DFT results

With DFT (PBE), we obtain for orthorhombic ordered Sn0.5Si0.5O2 (Cmmm, #65) a crystal density of 5.708 g/cc, a nearest-neighbor distance averaged over all atoms of 1.854 Å, a lattice parameter a of 6.328 Å, a unit cell dimension b of 6.506 Å, a unit-cell parameter c of 2.979 Å and an average Si-site bond length (6 nearest neighbors) of 1.846 Å.
Calculations on orthorhombic CoMoNb (Ima2, #46) with DFT (PBEsol) yield a crystal density of 9.567 g/cc, a nearest-neighbor distance averaged over all atoms of 2.502 Å, a lattice parameter a of 4.825 Å, a unit cell dimension b of 5.967 Å, a unit-cell parameter c of 5.975 Å and an average Nb-site bond length (15 nearest neighbors) of 2.907 Å.
With DFT (PBEsol), we obtain for Rb2InScF6 (Fm-3m) a crystal density of 3.870 g/cc, a nearest-neighbor distance averaged over all atoms of 2.314 Å, a lattice parameter a of 9.139 Å and an average Rb-site bond length (12 nearest neighbors) of 3.242 Å.
With DFT (PBEsol), we obtain for cubic NaAsF6 (Fm-3m, #225) a crystal density of 2.646 g/cc, a nearest-neighbor distance averaged over all atoms of 1.816 Å, a lattice parameter a of 8.103 Å and an average As-site bond length (6 nearest neighbors) of 1.747 Å.
Calculations on orthorhombic NbHf2ScO8 (Cmm2, #35) with DFT-LDA yield a crystal density of 7.301 g/cc, a nearest-neighbor distance averaged over all atoms of 2.001 Å, a lattice parameter a of 6.680 Å, a unit cell dimension b of 6.751 Å, a unit-cell parameter c of 6.283 Å and an average Sc-site bond length (6 nearest neighbors) of 2.086 Å.
Calculations on spinel Co2CuO4 with DFT (PBE) yield a crystal density of 6.080 g/cc, a nearest-neighbor distance averaged over all atoms of 1.925 Å, a lattice parameter a of 8.124 Å and an average O-site bond length (4 nearest neighbors) of 1.930 Å. Measurements on it find a = 8.04 Å (spinel).
With DFT (PBE), we obtain for CsCl-type LaZn (Pm-3m) a crystal density of 6.357 g/cc, a nearest-neighbor distance averaged over all atoms of 3.260 Å, a lattice parameter a of 3.765 Å and an average Zn-site bond length (8 nearest neighbors) of 3.260 Å. When it is measured, a = 3.75 Å (B2 (CsCl type)).
Calculations on tetragonal VBe12 (I4/mmm, #139) with DFT (PBE) yield a crystal density of 2.420 g/cc, a nearest-neighbor distance averaged over all atoms of 2.156 Å, a lattice parameter a of 7.244 Å, a unit-cell parameter c of 4.159 Å and an average V-site bond length (20 nearest neighbors) of 2.645 Å. In the lab, VBe12 (I4/mmm) shows a density of 2.39 g/cm³ (298 K) and a = 7.278, c = 4.212 Å.
With DFT (PBEsol), we obtain for InAg3O2 (R-3m) a crystal density of 7.130 g/cc, a nearest-neighbor distance averaged over all atoms of 2.111 Å, a lattice parameter a of 6.131 Å, a unit-cell parameter c of 10.10 Å and an average Ag-site bond length (2 nearest neighbors) of 2.078 Å.
With DFT (r2SCAN), we obtain for Sn2GeSiSe8 (Pmmm) a crystal density of 5.294 g/cc, a nearest-neighbor distance averaged over all atoms of 2.569 Å, a lattice parameter a of 3.817 Å, a unit cell dimension b of 8.919 Å, a unit-cell parameter c of 8.937 Å and an average distance from the Se site to its first coordination shell of 2.670 Å.
With DFT (PBEsol), we obtain for trigonal Mn2CaS3 (P-3m1, #164) a crystal density of 3.750 g/cc, a nearest-neighbor distance averaged over all atoms of 2.591 Å, a lattice parameter a of 3.729 Å, a unit-cell parameter c of 9.048 Å and an average S-site bond length (6 nearest neighbors) of 2.632 Å.
With DFT (PBEsol), we obtain for hexagonal Ga2InHg3C3 (P-62m, #189) a crystal density of 9.456 g/cc, a nearest-neighbor distance averaged over all atoms of 2.144 Å, a lattice parameter a of 6.121 Å, a unit-cell parameter c of 4.828 Å and an average Hg-site bond length (18 nearest neighbors) of 3.421 Å.
Calculations on trigonal SnAuAg2 (P3m1, #156) with DFT (r2SCAN) yield a crystal density of 11.25 g/cc, a nearest-neighbor distance averaged over all atoms of 2.889 Å, a lattice parameter a of 3.108 Å, a unit-cell parameter c of 9.374 Å and an average Au-site bond length (12 nearest neighbors) of 3.017 Å.
With DFT (r2SCAN), we obtain for KCu4S3 (P4/mmm) a crystal density of 4.682 g/cc, a nearest-neighbor distance averaged over all atoms of 2.441 Å, a lattice parameter a of 3.852 Å, a unit-cell parameter c of 9.307 Å and an average K-site bond length (20 nearest neighbors) of 3.583 Å. When it is measured, the density is 4.565 g/cm³ (tetragonal, X-ray density) and a = 3.899 Å.
With rev-vdW-DF2, we obtain for rhombohedral Ge2In2STe4 (R3m, #160) a crystal density of 6.031 g/cc, a nearest-neighbor distance averaged over all atoms of 2.837 Å, a lattice parameter a of 4.165 Å, a unit-cell parameter c of 50.43 Å and an average In-site bond length (6 nearest neighbors) of 3.010 Å.
Calculations on AuCl (P63/mmc) with DFT (PBE) yield a crystal density of 6.269 g/cc, a nearest-neighbor distance averaged over all atoms of 2.479 Å and an average Au-site bond length (4 nearest neighbors) of 2.823 Å. As measured, AuCl (I41/amd) has a density of 7.6 g/cm³.